Calculated properties

MgRh5 [R32], -2.4% biaxial strain in the (0001) plane by r2SCAN (remark: without LO-TO splitting) → highest optical phonon frequency at Γ 345 1/cm
AlInCl₆ [C2] by HSE06+D3 (remark: without LO-TO splitting) → highest optical phonon frequency at Γ 379 1/cm
Rb₄SiCN₄ [C2/m], on the lattice of K4SiCN4 by PBEsol (remark: without LO-TO splitting) → highest optical phonon frequency at Γ 1985 1/cm
HgMg₃S₄ [Cmmm], +5.4% shear strain between [100] and [010] by r2SCAN (remark: without LO-TO splitting) → highest optical phonon frequency at Γ 319 1/cm
CaCd2Al2Se6 [P1], on the lattice of CaMg2Al2Se6 by r2SCAN (remark: without LO-TO splitting) → highest optical phonon frequency at Γ 393 1/cm
AlZnTi [P-6m2] by optPBE-vdW (remark: without LO-TO splitting) → highest optical phonon frequency at Γ 343 1/cm
CoLa₃Sb [Pm-3m] by MACE-MPA-0 (machine-learned potential) (remark: without LO-TO splitting) → highest optical phonon frequency at Γ 138 1/cm
AuCd-type PtMo, -1% uniaxial strain along [001] by MEAM (force field) (remark: without LO-TO splitting) → highest optical phonon frequency at Γ 341 1/cm
CsKIn2O2 [Cm] by r2SCAN (remark: without LO-TO splitting) → highest optical phonon frequency at Γ 399 1/cm
LaTa2Ir2 [I4/mmm] by PBEsol (remark: without LO-TO splitting) → highest optical phonon frequency at Γ 201 1/cm
Sn₃O₄ (tritin tetraoxide) [P2₁/c], +1% uniaxial strain along [001] by rVV10 (remark: without LO-TO splitting) → highest optical phonon frequency at Γ 651 1/cm; vs measured: Sn3O4 (monoclinic, P21/c): highest zone-centre phonon 700 cm⁻¹ (film, 295 K, Raman)
SnGeSeTe [P2₁/m], +1% uniaxial strain along [010] by LDA (remark: without LO-TO splitting) → highest optical phonon frequency at Γ 200 1/cm
Ag₅ZrO₃ [P31m] by r2SCAN (remark: without LO-TO splitting) → highest optical phonon frequency at Γ 682 1/cm
HgCdSr₄As₄ [Cm], -0.5% biaxial strain in the (001) plane by PBEsol (remark: without LO-TO splitting) → highest optical phonon frequency at Γ 185 1/cm
Al₂Sr₃As₄ [C2/c], at 1.5 GPa by PBEsol (remark: without LO-TO splitting) → highest optical phonon frequency at Γ 354 1/cm
Ti₂ZrB₆ [R-3m], on the lattice of Ti2GaB6 by PET-OMat-S (machine-learned potential) (remark: without LO-TO splitting) → highest optical phonon frequency at Γ 938 1/cm